Calculated properties

Sc2CoCrO6 (space group No. 148) / DFT-PBEsol / bulk modulus 173 GPa
HfZr5N6 (space group P-62m), on the lattice of HfZr5O6 / SevenNet-0 (machine-learned potential) / bulk modulus 206 GPa
HfZr2Pt2NiAl3 (space group No. 8) / SevenNet-l3i5 (machine-learned potential) / bulk modulus 145 GPa
Ta8Ru3Cu5 (space group No. 99) / MACE-MPA-0 (machine-learned potential) / bulk modulus 199 GPa
NiPd2Fe (space group No. 123) / DFT-PBEsol / bulk modulus 203 GPa
Li3Mg (space group Fm-3m) / WC / bulk modulus 19 GPa
W2NiAl3 (space group R-3m) / EAM (force field) (remark: doubtful: it relaxed to a cell whose proportions differ from the given one's by over 8%) / bulk modulus 176 GPa
ZnNi5 (space group No. 191) / PET-OMat-S (machine-learned potential) / bulk modulus 156 GPa
Y2ScInN4 (space group No. 12) / PET-OMat-S+D3(BJ) (machine-learned potential) / bulk modulus 168 GPa
NaLa2TlSe3S (space group No. 1) / PET-MAD-S 1.6 (machine-learned potential) / bulk modulus 36 GPa
Ta3Ru3AgAl (space group Pmm2), on the lattice of Mo3Ru3AgAl / DFT-PBEsol / bulk modulus 288 GPa
Ag2GeS2Te (space group No. 36) / MACE-MPA-0 (machine-learned potential) / bulk modulus 41 GPa
Ca6CrSO7 (space group F-43m) / CHGNet 0.3.0 (machine-learned potential) / bulk modulus 76 GPa
ScNiO3 (space group R3c) / DFT-r2SCAN / bulk modulus 185 GPa
CuSnSb (space group No. 216) / DFT-r2SCAN / bulk modulus 71 GPa
BaSr3Pd (space group No. 107) / DFT-PBEsol / bulk modulus 16 GPa
ZrPdGe (space group No. 62) / DFT-PBEsol / bulk modulus 167 GPa
Ti4FeRh (space group No. 123) / PET-OMat-S (machine-learned potential) / bulk modulus 151 GPa
Sc2Rh4ZnAl (space group R-3m), on the lattice of Sc2Rh4ZnSn / DFT-r2SCAN / bulk modulus 137 GPa
Nb4FeIr3 (space group No. 139) / DFT-r2SCAN / bulk modulus 259 GPa
HgCdTe2 (space group No. 186) / PET-OMAD-S (machine-learned potential) / bulk modulus 39 GPa
Nb2Ag (space group No. 129) / SevenNet-l3i5 (machine-learned potential) / bulk modulus 131 GPa
NaGaCl3Br (space group No. 1) / DFT-PBEsol / bulk modulus 7 GPa
RbLi2YCl6 (space group No. 148), at the lattice parameters of RbLi2BiCl6 / DFT-PBEsol / bulk modulus 14 GPa
K2NiF4-type Ca2SiO4 (space group I4/mmm) / DFT-r2SCAN / bulk modulus 172 GPa; vs measured: Ca2SiO4 (P21/c): bulk modulus 103 GPa (powder)
K2NaP (space group No. 194) / SevenNet-0 (machine-learned potential) / bulk modulus 19 GPa
InGaBi2 (space group No. 122) / PET-OMAD-S (machine-learned potential) / bulk modulus 37 GPa
Cs2KIrO6 (space group No. 225) / MACE-MPA-0 (machine-learned potential) / bulk modulus 34 GPa
Fe3CoMn2 (space group No. 12) / DFT-PBEsol (remark: doubtful) / bulk modulus 206 GPa
Ir3CuAl4 (space group No. 10) / MACE-MPA-0 (machine-learned potential) / bulk modulus 201 GPa
B1 ZrN / BEEF-vdW / bulk modulus 244 GPa; vs measured: bulk modulus 216 GPa (single crystal, from measured single-crystal elastic constants)
Co2Cu3Fe3 (space group Pm) / PET-OMat-S (machine-learned potential) / bulk modulus 160 GPa